CoNi4Si10 in R-3m, -1.5% [0001] uniaxial strain by DFT-PBEsol → N(E) within ~0.4 eV of E_F 0.228 states/eV per atom, E(ε) − E(0) 2.426 meV per atom, axial stress under uniaxial loading (tensile positive) -4.069 GPa
ordered Hf0.5Zr0.5N in Amm2 by DFT (LDA) → N(E) within ~0.4 eV of E_F 0.253 states/eV per atom
ordered Mg2Si0.5Ge0.5 in R-3m, +0.8% biaxial strain parallel to (0001) by DFT-PBE → lattice parameter a 4.553 Å, c-axis lattice parameter 22.03 Å, volumetric mass density 2.493 g cm⁻³, average distance from each atom to its closest neighbor 2.757 Å, shortest Ge–X distance (X in the first shell) 2.768 Å, longest Ge–X distance (X = first-shell neighbor) 2.787 Å
Hf3NbN4 in P2/m by PET-MAD-S 1.6 (machine-learned potential) → energy difference ΔE with respect to the C2/m arrangement having 42% dissimilar-atom pairs 16.38 meV per atom
Hf2Zr2SnS10 in P-3m1, +1.5% biaxial strain parallel to (0001) by DFT-PBEsol → computed energy band gap 0.75 eV
ordered TiGe0.5Si1.5 in C222 by DFT-PBE → formation energy from the elements -0.51 eV/atom
zinc germanium nitride (ZnGeN2) in R-3m, +1% biaxial strain parallel to (10-10) by DFT-PBEsol (remark: doubtful) → hole effective mass (harmonic mean over directions) 0.615 m₀
Ga2AsP in Cm, +2% uniaxial strain along [001] by rSCAN → electron effective mass 0.09 m₀
Ba3LaSi8 in Cmmm, cell parameters taken from Ba3SrSi8 by DFT-PBEsol → N(E) within ~0.4 eV of E_F 0.522 states/eV per atom
CaMnSi in P4/nmm, -0.75% [001] uniaxial strain by revPBE → N(E) within ~0.2 eV of E_F 0.702 states/eV per atom, spin polarization near E_F -35.19 %, maximum site-projected spin moment 2.477 μ_B; vs expt.: unstrained CaMnSi (P4/nmm): ordered moment = 3.27 μB (powder, for Mn, neutron diffraction)
ordered Sc0.5Al0.5N in R-3m, +1% biaxial strain parallel to (10-10) by rev-vdW-DF2 → computed minimum direct energy gap 2.556 eV
Ba2TiSnO6 in Pmm2 by CHGNet 0.3.0+D3(BJ) (machine-learned potential) → average volume per atom 13.8 Å^3/atom
ordered W0.5Mo0.5SSe in Pm by GFN1-xTB (tight binding) → average volume per atom 17.9 Å^3/atom
ordered Sn0.5Si0.5C in P3m1 by GLLB-SC → electron effective mass 0.34 m₀
ScAl2N3 in Cm by DFT-PBE → average distance from the Sc site to its 4 nearest neighbors 2.061 Å
ScGa3O6 in Cm by TPSS → electron effective mass 0.29 m₀